Computed values

- (10-10)-oriented Al6SbAs5 surface [No. 157], 6.1 Å thick film: SCAN (remark: doubtful: it includes the strain energy of another functional's geometry) specific surface energy 0.81 J/m2
- ordered Si0.625Ge0.375 [No. 215]: PBE bulk elastic modulus 78 GPa
- Sn2SSe [R-3m], (11-20) surface, 6.3 Å film: PET-MAD-S 1.6 (machine-learned potential) specific surface energy 0.54 J/m2
- VSe2 [P-3m1], sheet, 4 layers: PBE+D3(BJ) (remark: not the ground state) E_vac − EF 5.02 eV [measured: VSe2 (P-3m1): work function 5 eV (film, 1 layer, 300 K, synchrotron photoemission)]
- ordered Hf0.5Zr0.5S2 [No. 10], sheet, thickness 1 layer: LDA energy of cleavage 0.30 J/m2
- ordered InAs0.25Sb0.75 [No. 215]: PBEsol density 5.652 g/cm3, ⟨dNN⟩ 2.731 angstrom, unit cell dimension a 6.417 angstrom, In–neighbour distance averaged over the 4 closest atoms 2.780 angstrom
- CuSn3O4 [No. 25], neutral missing Cu atom, 32 atoms per supercell: PBE average DOS within approximately ±0.4 eV of the Fermi level 0.258 states/eV per atom
- BiSb3Se3Te3, sheet: PBEsol (remark: doubtful) E_vac − E_VBM 4.98 eV
- half-Heusler TiPtGe [F-43m]: GW (G₀W₀@PBE) calculated band-gap energy 1.28 eV
- (0001)-oriented β-silicon nitride surface, 7.3 Å thick film: r2SCAN E_vac − E_VBM 5.94 eV
- MgSn3O4 [No. 25], neutral Mg on the Sn site (site 2 of 2), 32-atom cell, μi = μi(pure element): r2SCAN+rVV10 (remark: doubtful: it includes the strain energy of another functional's geometry) E_f -2.02 eV
- BaSrZrRuO6 [No. 47]: MACE-MPA-0 (machine-learned potential) GH 67.56 GPa, E_VRH 177.4 GPa, maximum zone-centre phonon frequency ω_max of the modelled cell 713.7 1/cm
- Mo3AlC2 [P63/mmc]: PET-MAD-S 1.6 (machine-learned potential) bulk elastic modulus 207 GPa
- ZrTe2 (zirconium ditelluride) [No. 164], sheet, thickness 1 layer: LDA energy of cleavage 0.31 J/m2
- MoNi [No. 123]: SevenNet-0 (machine-learned potential) (remark: doubtful: it relaxed to a cell whose proportions differ from the given one's by over 8%) elastic stiffness constant C11 359.5 GPa, elastic stiffness constant C12 171.0 GPa, elastic stiffness constant C13 211.3 GPa, elastic stiffness constant C33 316.1 GPa, elastic stiffness constant C44 78.82 GPa
- PdNiGeSi [P21]: PBEsol volume 13.9 Å^3/atom
- ordered CuGa0.5Al0.5O2 [No. 164], neutral missing Cu atom, 32-atom cell, μi = μi(pure element): AM05 (remark: doubtful: it includes the strain energy of another functional's geometry) E_f 1.23 eV
- (11-20)-oriented VSnH surface [No. 187], 4.9 Å thick film: PBEsol slab thickness d between the centres of the outermost atoms 3.245 angstrom, shortest interatomic distance d_min 1.691 angstrom
- ordered In0.5Al0.125Ga0.375P [No. 156]: MACE-MPA-0 (machine-learned potential) formation energy -0.33 eV per atom
- (110)-oriented MoGeSi surface [No. 107], 6.9 Å thick film: SevenNet-l3i5 (machine-learned potential) specific surface energy 1.39 J/m2
- (10-10)-oriented O1-lithium titanium disulfide surface, 11.7 Å thick film: PBEsol ⟨dNN⟩ 2.398 angstrom, slab thickness d between the centres of the outermost atoms 10.74 angstrom, shortest interatomic distance d_min 2.267 angstrom
- AsP [R3m], (11-20) surface, 12.7 Å film: SevenNet-l3i5 (machine-learned potential) specific surface energy 0.55 J/m2
- ordered In0.75Ga0.25P0.75Sb0.25 [No. 6], neutral missing P atom (next to 4 In), 32 atoms per supercell: PBEsol mean outward NN displacement Δr around the defect -0.153 angstrom, maximum displacement of a host atom from its unrelaxed position 0.879 angstrom
- YTi2Ga4 [No. 139], Si-on-Ga substitution, dopant: Si, 6.25%: LDA average DOS within approximately ±0.4 eV of the Fermi level 0.755 states/eV per atom